{"formula": "GaZr3N5", "sg": "Cmc21", "xc": "r2SCAN", "volume [Å³/atom]": 12.5}
{"formula": "AgInAsO5", "sg": "C2/m", "xc": "r²SCAN+rVV10", "volume [Å³/atom]": 14.1}
{"formula": "Y2Mg4C3Se", "sg": "P21/m", "xc": "r2SCAN", "volume [Å³/atom]": 17.7}
{"formula": "Li2Pt5Al", "sg": "Pbam", "xc": "r2SCAN", "volume [Å³/atom]": 14.0}
{"formula": "Rb3Cu2Br3Cl6", "sg": "R-3c", "xc": "r2SCAN", "volume [Å³/atom]": 28.3}
{"formula": "MnAl2", "sg": "P4/mmm", "case": "nonmagnetic calculation", "xc": "r2SCAN", "volume [Å³/atom]": 15.5}
{"formula": "Cu2Mo2O5", "sg": "P21/c", "xc": "r2SCAN", "volume [Å³/atom]": 11.4}
{"formula": "Sb2B3N3Te3", "sg": "P321", "xc": "r2SCAN", "volume [Å³/atom]": 21.9}
{"formula": "Li17MgFe18Se20S16", "sg": "I-4", "xc": "r²SCAN+rVV10", "volume [Å³/atom]": 21.2}
{"formula": "YPt5Al2", "sg": "I4/mmm", "xc": "r2SCAN", "volume [Å³/atom]": 15.8}
{"formula": "TiCrSi2", "sg": "Cmce", "xc": "r2SCAN", "volume [Å³/atom]": 13.5}
{"formula": "Mn2Au3Si", "sg": "Cmcm", "xc": "r2SCAN", "volume [Å³/atom]": 16.4}
{"formula": "NaFe5O8", "sg": "Cm", "xc": "r²SCAN+U", "volume [Å³/atom]": 11.1}
{"formula": "CsBi5Fe6O17", "sg": "C2", "xc": "r²SCAN+rVV10", "volume [Å³/atom]": 16.3}
{"formula": "InGaSe", "sg": "P21/m", "xc": "r²SCAN+rVV10", "volume [Å³/atom]": 25.3}
{"formula": "RuV2O7", "sg": "Cmmm", "xc": "r²SCAN+rVV10", "volume [Å³/atom]": 14.4}
{"formula": "NbRh2Pd", "sg": "R-3m", "xc": "r2SCAN", "volume [Å³/atom]": 14.8}
{"formula": "Rh5As2", "sg": "R-3", "xc": "r²SCAN+rVV10", "volume [Å³/atom]": 15.4}
{"formula": "MgZnGa2AlAs3S2", "sg": "R3m", "xc": "HSE06", "volume [Å³/atom]": 22.4}
{"formula": "Nb2Fe3Ge", "sg": "P63/mmc", "xc": "r²SCAN+rVV10", "volume [Å³/atom]": 13.7}
{"formula": "Cu4MoO5", "sg": "P2", "case": "nonmagnetic calculation", "xc": "r2SCAN", "volume [Å³/atom]": 13.1}
{"formula": "NaNi4O8", "sg": "C2/m", "xc": "r2SCAN", "volume [Å³/atom]": 9.5}
{"formula": "Mn2Co4B3", "sg": "Pmma", "xc": "r2SCAN", "volume [Å³/atom]": 9.2}
{"formula": "Ca2CrOsO6", "sg": "P21/c", "xc": "r2SCAN", "volume [Å³/atom]": 11.1}
{"formula": "Ta2Zn4N", "sg": "R-3m", "xc": "r2SCAN", "volume [Å³/atom]": 14.2}
{"formula": "MgNi2GeO5", "sg": "Imma", "xc": "r²SCAN+U", "volume [Å³/atom]": 10.0}
{"formula": "GeMoO4", "sg": "Pc", "xc": "r2SCAN", "volume [Å³/atom]": 10.2}
{"formula": "tetragonal Mn2B", "measured": "volume 9.29 Å³/atom (diffraction)", "xc": "r2SCAN", "volume [Å³/atom]": 9.2}
{"formula": "RhHgCd", "sg": "Pmmm", "xc": "r²SCAN+rVV10", "volume [Å³/atom]": 20.6}
{"formula": "Na2FeRuO6", "sg": "P21/c", "xc": "r²SCAN+U", "volume [Å³/atom]": 10.7}
{"formula": "BaMnNi3ZnInGeAs", "sg": "P4/nmm", "xc": "r2SCAN", "volume [Å³/atom]": 18.1}
{"formula": "Fe7(BF4)F20", "sg": "P1", "xc": "r²SCAN+U", "volume [Å³/atom]": 13.3}